## hexagonal TlScSe2 (P6_3/mmc)
DFT-HSE06 results
calculated energy gap: 1.10 eV

## C8H18N10S2 (P-1)
r2SCAN+rVV10 results
mean Bader effective charge QB of C: 0.21 e
mean Bader effective charge QB of H: 0.11 e
mean Bader effective charge QB of N: -0.46 e
mean Bader effective charge QB of S: 0.41 e

## orthorhombic MnGaSe3 (Cmc2_1)
r2SCAN+rVV10 results
cell volume per atom: 22.8 Å³/atom

## tetragonal LaPd5Au2 (I4/mmm)
DFT-r2SCAN results
density of states at the Fermi energy including spin-orbit interaction: 0.27 per eV per atom

## monoclinic C14H14CdN2O5S2 (C2/c)
r2SCAN+rVV10 results
average QTAIM atomic volume of N: 14.2 Å^3
average QTAIM atomic volume of H: 5.5 Å^3
average QTAIM atomic volume of Cd: 14.7 Å^3
average QTAIM atomic volume of C: 9.7 Å^3
average QTAIM atomic volume of O: 17.0 Å^3
average QTAIM atomic volume of S: 25.5 Å^3

## orthorhombic Na2MgAlF7 (Imma)
r2SCAN shifted to the HSE06 gap results
long-wavelength index of refraction: 1.35
high-frequency dielectric constant: 1.81
refractive index at a wavelength of 589 nm: 1.35
birefringence in the long-wavelength limit: 0.001
birefringence at 589 nm: 0.001
Abbe no.: 130
experimental value: refractive index = 1.348 (at 589 nm, middle principal value)

## orthorhombic Cs2P3 (Fmmm)
r2SCAN+rVV10 results
valence-band separation Ev1 − Ev2: 0.55 eV

## triclinic FrGaSeS (P-1)
DFT-HSE06 results
calculated energy gap: 3.60 eV

## Nb2RhPt (P4/mmm)
DFT-r2SCAN results
ε2^inter(0.5 eV): 23
ε2^inter(0.75 eV): 18
ε2^inter(1 eV): 20
ε2^inter(1.25 eV): 24
ε2^inter(1.5 eV): 32
ε2^inter(2 eV): 36

## monoclinic La4Ni2Al5 (P2/m)
DFT-r2SCAN results
elastic constant C46: -0.2 GPa

## cubic Ag3TaTe4 (P-43m)
r2SCAN+rVV10 results
mean Bader effective charge QB of Ag: 0.05 e
mean Bader effective charge QB of Ta: 1.40 e
mean Bader effective charge QB of Te: -0.39 e

## tetragonal MgCo8 (I4/mmm)
DFT-r2SCAN results
Co 3d orbital occupancy per atom: 7.8
barycentre of the filled part of the Co 3d band referenced to the Fermi energy: -2.75 eV

## tetragonal CuAu6Sn (P4/mmm)
DFT-r2SCAN results
spectral reflectance R(λ) at 450 nm: 56 %
spectral reflectance R(λ) at 550 nm: 65 %
spectral reflectance R(λ) at 633 nm: 67 %
spectral reflectance R(λ) at 650 nm: 68 %

## tetragonal Tl4FeF6 (P4/mnc)
r2SCAN+U results
electric field gradient Vzz at Tl: 9.49 ×10²¹ V/m²
Tl quadrupolar asymmetry parameter ηQ: 0.88
electric field gradient Vzz at Fe: 16.1 ×10²¹ V/m²
Fe quadrupolar asymmetry parameter ηQ: 0.00

## tetragonal SrAu5In (I-4m2)
DFT-r2SCAN results
Au 5d orbital occupancy per atom: 9.8
barycentre of the filled part of the Au 5d band referenced to the Fermi energy: -4.51 eV
In 5s orbital occupancy per atom: 1.4
barycentre of the filled part of the In 5s band referenced to the Fermi energy: -6.20 eV
In 5p orbital occupancy per atom: 2.5
barycentre of the filled part of the In 5p band referenced to the Fermi energy: -3.88 eV

## orthorhombic ZrTaPd4 (Cmmm)
DFT-r2SCAN results
cell volume per atom: 16.4 Å³/atom